| Crystal | Symmetry | Case | Theory | Result | lab value |
|---|---|---|---|---|---|
| orthorhombic MgGeN2 | Pna21 | - | r2SCAN meta-GGA | net magnetic moment μ 0.00 Bohr magnetons per atom | - |
| Pd₅Fe₃ | #65 | - | r2SCAN meta-GGA | largest site-resolved magnetic moment 3.43 μB; magnetisation μ0M 1.20 T; abs((N_↑ − N_↓)/(N_↑ + N_↓)) at EF 56 %; energy change from FM to the most stable non-FM ordering 25 meV per magnetic atom | - |
| GaCo₄Fe₂Si | #166 | - | r2SCAN meta-GGA | mass density 8.30 g cm⁻³; ΔE vs. competing phases -8 meV/atom; E_coh per atom 4.81 eV per atom; density of states at the Fermi energy 0.16 per eV per atom | - |
| RbZn(SO4)Cl | P21/c | - | AMSET without the carriers' screening of phonons (r2SCAN's bands fitted to HSE06's, with spin-orbit coupling) | relative contribution of polar optical phonons to electron scattering in the pure crystal at 900 K 99 %; AMSET n-type PF_best/PF_worst at 900 K and the optimal doping for the best axis 1.3; peak n-type thermoelectric power factor S²σ at 900 K along the most favorable axis, from AMSET 1.6 μW/(cm K²); AMSET n-type conductivity at 900 K for n = 10¹⁹ cm⁻³ 5 S/cm; AMSET carrier mobility at an n-type doping level of 10¹⁹ cm⁻³ and T = 900 K 3 cm² V⁻¹ s⁻¹ | - |
| ordered Mg₀.₂Zn₀.₈O | #156 | - | an optimally tuned hybrid (PBE-based, with a spin-orbit correction) | calculated optimally tuned hybrid-functional separation between the lowest direct gap and the fundamental gap 0.00 eV | - |
| CdBaPF | #129 | - | r2SCAN meta-GGA | lattice contribution to the thermal conductivity along a at 300 K (Boltzmann transport, r2SCAN functional) 5.07 W/(m·K); lattice contribution to the thermal conductivity along b at 300 K (Boltzmann transport, r2SCAN meta-GGA) 5.07 W/(m·K); lattice thermal conductivity along [001] at 300 K obtained by solving the BTE with r2SCAN force constants 2.77 W/(m·K); phonon MFP at 50% of cumulative κL at 300 K from the Boltzmann transport equation with r2SCAN 31.9 nm; r2SCAN-BTE orientationally averaged lattice thermal conductivity at 300 K in the isotopically pure limit 4.35 W/(m·K); 4-phonon to total scattering rate ratio for heat-carrying modes (phonon BTE, r2SCAN, 300 K) 9.8 % | - |
| MgSb₂O₆ | #162 | temperature: 300 | HSE06 hybrid DFT | c-axis lattice thermal conductivity at 300 K from the Boltzmann transport equation with HSE06 6.74 W/(m·K) | - |
| RhEu₂H₆ | #225 | (111) surface | r2SCAN meta-GGA | surface energy 0.58 J/m2 | - |
| Cr₅ZnSe₈ | #216 | - | r2SCAN, with independent particles | imaginary refractive index k of the film at 365 nm 1.56; n (film, λ = 365 nm) 2.88 | - |
| Fe₁₃Ge₂ | #2 | (110) surface | r2SCAN meta-GGA | surface energy 2.12 J/m2 | - |
| Al₄GeSb₂Te | #121 | - | r2SCAN+rVV10 | shear modulus 32 GPa; elastic modulus 81 GPa | - |
| Ag2SiF6 | C2/m | - | r2SCAN meta-GGA | formation energy from the elements -2.47 eV per atom | - |
| ZnAlON | Pmc21 | - | r2SCAN meta-GGA | lattice contribution to the thermal conductivity along a at 300 K (Boltzmann transport, r2SCAN functional) 29.00 W/(m·K); lattice contribution to the thermal conductivity along b at 300 K (Boltzmann transport, r2SCAN meta-GGA) 22.18 W/(m·K); lattice thermal conductivity along [001] at 300 K obtained by solving the BTE with r2SCAN force constants 26.31 W/(m·K); phonon MFP at 50% of cumulative κL at 300 K from the Boltzmann transport equation with r2SCAN 177.1 nm; r2SCAN-BTE orientationally averaged lattice thermal conductivity at 300 K in the isotopically pure limit 26.82 W/(m·K); 4-phonon to total scattering rate ratio for heat-carrying modes (phonon BTE, r2SCAN, 300 K) 8.4 % | - |
| ErKTe₂ | #166 | temperature: 300, mass of: K, mass: 133.0 | Boltzmann equation in r2SCAN, with K's mass set to 133 | r2SCAN Boltzmann-transport lattice thermal conductivity κ_lat at 300 K, averaged over x, y and z, with the mass of one element artificially changed 2.04 W/(m·K); phonon thermal conductivity κph in the highest-κ direction at 300 K, from the Boltzmann equation with r2SCAN and a modified mass for one element 2.34 W/(m·K); lowest directional κL at 300 K (r2SCAN, phonon BTE, mass of one element altered) 1.45 W/(m·K); r2SCAN-BTE phonon thermal conductivity anisotropy factor (highest/lowest direction) at 300 K after changing the atomic mass of one element 1.61; direction-averaged κL at 300 K without isotope scattering (r2SCAN phonon BTE, modified atomic mass for one element) 2.06 W/(m·K); average frequency-normalised phonon broadening at 300 K from Boltzmann transport in r2SCAN with a modified mass for one element 1.60 % | - |
| BaO₃ | #41 | (010) surface | r2SCAN+rVV10 | surface energy 0.51 J/m2 | - |
| CrSnAsO6 | P-31c | double counting: following, bands: r2scan, kelvin: 600, wavelength: 633 | r2SCAN+DMFT at 600 K with no U on the anions | reflectance at a wavelength of 633 nm from dynamical mean-field theory 18 %; DMFT absorption coefficient at 633 nm 1.7 per μm; optical absorption edge of the insulator at α = 5 μm⁻¹ from dynamical mean-field theory 2.3 eV; DMFT solar absorptance of an insulating film 200 nm thick 33 % | - |
| Hf3GaN | Cmcm | - | the Boltzmann equation for a metal (on r2SCAN's electron-phonon coupling, with PBEsol's spin-orbit correction) | electronic mean free path ℓ at T = 300 K from r²SCAN, with any spin–orbit coupling correction included 4.8 nm; electron-phonon resistivity ρe-ph at T = 300 K 32.67 μΩ·cm; ρ(300 K) for 8 nm × 8 nm wire (r2SCAN, SOC-corrected where applicable) 22.8 μΩ·cm; Drude relaxation time at 300 K (r2SCAN, with any spin-orbit correction) 9.3 fs; resistivity along the most resistive direction divided by that along the least resistive (r²SCAN, any spin-orbit correction included) 5.35; r2SCAN electron-phonon resistivity at 300 K in the lowest-resistivity direction, including any SOC correction 16.92 μΩ·cm | - |
| AlTi₈ | #63 | spin-orbit: if heavy | r2SCAN meta-GGA | ρ(300 K) for 8 nm × 8 nm wire (r2SCAN, SOC-corrected where applicable) 102.3 μΩ·cm | - |
| MoYN₃ | #15 | (110) surface | r2SCAN meta-GGA | surface energy 1.16 J/m2 | - |
| SnHf₃O₈ | #2 | temperature: 300 | Boltzmann equation in r2SCAN | κl,avg at T = 300 K (r²SCAN) 6.52 W/(m·K); smallest eigenvalue of the κL tensor at 300 K (r2SCAN-BTE) 5.59 W/(m·K); r2SCAN Boltzmann-transport lattice thermal conductivity anisotropy (highest/lowest direction) at 300 K 1.26; mean phonon Γ/ω at 300 K (r2SCAN BTE) 1.80 %; Wigner coherence term as a fraction of the total lattice thermal conductivity at 300 K (r2SCAN, Boltzmann transport) 8.00 % | - |
| In5Sb3S3 | Pmm2 | - | BSE on r2SCAN | X-ray linear dichroism (XLD) at the sulfur K edge 0.29 Mb; Bethe-Salpeter exciton binding energy Eb of the first S 1s absorption peak -0.8 eV | - |
| face-centered tetragonal In | - | (001) surface | r2SCAN meta-GGA | electron work function 3.96 eV | In (I4/mmm): work function = 4.12 eV |
| GaCuGeS₄ | #82 | - | HSE06 with spin-orbit coupling where it matters, over all directions | CBM effective mass 0.27 m_e | - |
| ordered GaTe₀.₂₅Se₀.₇₅ | #186 | (0001) surface | r2SCAN+rVV10 | surface energy 0.13 J/m2 | - |
| ZnMnSi2O6 | C2/c | - | r2SCAN meta-GGA | incompressibility 97 GPa | - |
| CaHfS3 | Pnma | - | r2SCAN meta-GGA | net magnetic moment μ 0.00 Bohr magnetons per atom | - |
| Ni₃K₂Ge₅O₁₄ | #2 | - | r2SCAN+U | cell volume per atom 12.8 Å^3/atom | - |
| Pt5HgP | P4/mmm | - | r2SCAN, from the Fermi surface | average unscreened plasma frequency 4.39 eV | - |
| UAgF₆ | #84 | element: F | harmonic phonons (r2SCAN+U, with PBEsol+U's Born charges) | minimum Γ-point optical phonon frequency using r2SCAN with a Hubbard U correction (imaginary modes negative) 52 1/cm; max. phonon frequency at q = 0 (r2SCAN+U, without NAC) 562 1/cm; minimum phonon frequency over cell-doubling q-points calculated with r2SCAN+U (negative values indicate imaginary modes) 16 1/cm; lowest phonon frequency ω_min in r2SCAN+U (negative if imaginary, otherwise set to 0) 0 1/cm; highest lattice vibrational frequency from r2SCAN with a Hubbard U correction 562 1/cm; average phonon frequency (r2SCAN+U) 226 1/cm | - |
| Ta₂ZrC₃ | #71 | (103) surface | r2SCAN meta-GGA | electron work function 3.31 eV | - |
| CaFe2Cl8 | C2/c | - | r2SCAN+U+rVV10 | cell volume per atom 27.3 Å^3/atom | - |
| La4Rh2Br3 | R-3m | (0001) surface | r2SCAN+D4 | electron work function 4.89 eV | - |